First-principles data

crystal & space group & case & method & remark & net moment [μB per atom] & experiment \\
\hline
MnFeAl2 & I-4m2 & - & PBEsol+SOC & - & 1.1 & MnFeAl2 (alloy, Pm-3m): saturation moment per atom 0.4725 μB (5 K, vibrating sample magnetometry) \\
Co$_2$CuNi$_3$ & #123 & - & r2SCAN meta-GGA & - & 0.9 & - \\
CCoZr & #189 & (10$\bar{1}$0) face, film thickness 5.1 Å & r2SCAN meta-GGA & - & 0.3 & - \\
Ag$_2$AlMn$_2$S$_6$ & - & film, in (010) orientation,, ca. 10 Å thick, in the ordered crystal's own setting, outermost S sites occupied by Te & r2SCAN meta-GGA & - & 0.5 & - \\
FeMn$_8$RuTi$_{10}$ & #139 & - & r2SCAN meta-GGA & doubtful & 0.3 & - \\
Co$_2$Ge$_3$O$_8$ & #12 & (100) face, film thickness 4.8 Å & r2SCAN+rVV10 & - & 0.5 & - \\
Cr$_3$O$_8$Zn$_2$ & #12 & - & DFT-LDA & - & 0.5 & - \\
TaNb2Mn3 & P4/mmm & (110) surface, 8.6 Å film & DFT (PBEsol) & - & 0.3 & - \\
Mn6FeCo5 & Immm & (001) surface, 11.9 Å film & vdW-DF-C09 & - & 1.9 & - \\
ZrTiSi & - & (001) film, about 7 Å thick (on the ordered crystal's own axes), with V for the outermost Zr & DFT (PBEsol) & - & 0.1 & - \\
CrHf$_2$In & #123 & (110) face, film thickness 11.5 Å & HSE06 hybrid DFT & - & 0.3 & - \\
Pt$_3$S$_2$Se$_6$V & #6 & - & rVV10 & - & 0.1 & - \\
InPu & #123 & (110) face, film thickness 11.0 Å & DFT-LDA & - & 2.8 & - \\
CoPt5 & P-62m & (10-10) surface, 12.3 Å film & DFT (PBEsol) & - & 0.6 & - \\
CuO$_8$P$_2$Sr$_2$ & #12 & (001) face, film thickness 18.8 Å & HISS & not the ground state & 0.1 & - \\
GdNb$_2$O$_8$Y & #119 & - & DFT (PBEsol) & - & 0.6 & - \\